Compound  Symmetry  Case  Functional  Remark  Result  experimental value
Hf<sub>7</sub>SiO<sub>16</sub>  F-43m, No. 216  -  PBE0  -  DFT-PBE0 energy gap E<sub>g</sub> 6.72 eV  -
Sc<sub>5</sub>As<sub>3</sub>Te<sub>2</sub>(01-12) surface  R-3m, No. 166  -  r²SCAN  -  work function φ 3.81 eV  -
Hg<sub>2</sub>AsF<sub>6</sub>  P321, No. 150  -  HSE  -  theoretical VBM–CBM gap 2.37 eV  -
La<sub>2</sub>NiTiO<sub>6</sub>  P2<sub>1</sub>/m, No. 11  -  r2SCAN+U  without LO-TO splitting  highest phonon wavenumber at q = 0 (without LO–TO splitting) 722 cm^-1  -
ZrTiTe<sub>3</sub>  R-3, No. 148  -  r²SCAN  -  E<sub>f</sub> -0.94 eV per atom  -
Li<sub>6</sub>BaBi<sub>2</sub>Te  R3m, No. 160  -  HSE06+D3  -  E<sub>f</sub> -0.97 eV per atom  -
Mg3HgAs16  C2  -  r²SCAN  -  E<sub>f</sub> -0.21 eV per atom  -
Pd<sub>2</sub>GaVO<sub>4</sub>  R-3m, No. 166  -  r²SCAN  -  average 400–700 nm optical absorption per particle volume for a small spherical nanoparticle in water 23.8 μm² per μm³  -
Y<sub>2</sub>BiTe<sub>4</sub>  Imma, No. 74  -  r2SCAN+rVV10  -  volume per atom 34.5 Å³/atom  -
MoSe<sub>2</sub>  P-6m2, No. 187  -  HSE  -  theoretical smallest valence-to-conduction band separation at the same k-point 1.90 eV; theoretical fundamental gap including spin–orbit effects 1.70 eV  MoSe2 (2H, P63/mmc): smallest direct gap 1.6 eV; MoSe2 (P-6m2): optical gap 1.57 eV (film, 1 layer, 300 K, micro-photoluminescence)
KGaTe2  Cc  gap: HSE06, wavelength: 248, period: 100, width: 30, height: 150  r2SCAN+rVV10 with the gap of HSE06, with independent particles  -  real part of the film's complex refractive index at 248 nm 2.86; 248 nm k value of the film 1.44  -
LuAgMg<sub>4</sub>S<sub>6</sub>  Fddd, No. 70  -  r²SCAN  -  calculated density 4.25 g/cm^3; energy relative to the most stable decomposition products 31 meV atom⁻¹; E<sub>coh</sub> per atom 4.23 eV per atom  -
GeSb2  P-3m1  -  r2SCAN+rVV10  -  shear elastic modulus 37 GPa; Young's modulus 93 GPa  -
Tl<sub>4</sub>GaSi<sub>3</sub>Te<sub>9</sub>  R-3m, No. 166  -  r2SCAN+rVV10  -  net magnetic moment μ 0.00 μ_B/atom  -
sulvanite Cu<sub>3</sub>VS<sub>4</sub>  P-43m, No. 215  temperature: 300  HSE  -  lattice thermal conductivity along the most conductive direction at room temperature from the Boltzmann transport equation with HSE06 7.73 W m⁻¹ K⁻¹; directionally averaged lattice thermal conductivity κ<sub>L</sub> of the isotopically pure crystal at room temperature from the HSE06 phonon BTE 7.82 W m⁻¹ K⁻¹; HSE06-BTE ratio of four-phonon to total scattering for heat-conducting modes at room temperature 16.7 %; MFP below which phonons contribute 50% of κ<sub>lat</sub> at room temperature (HSE06, BTE) 196.8 nm; phonon thermal conductivity along a at room temperature from the BTE with HSE06 force constants 7.73 W m⁻¹ K⁻¹; lattice thermal conductivity along the b axis at room temperature from the Boltzmann transport equation with HSE06 7.73 W m⁻¹ K⁻¹  -
ScCuSn  F-43m  (100) surface  r²SCAN  -  work function φ 3.77 eV  -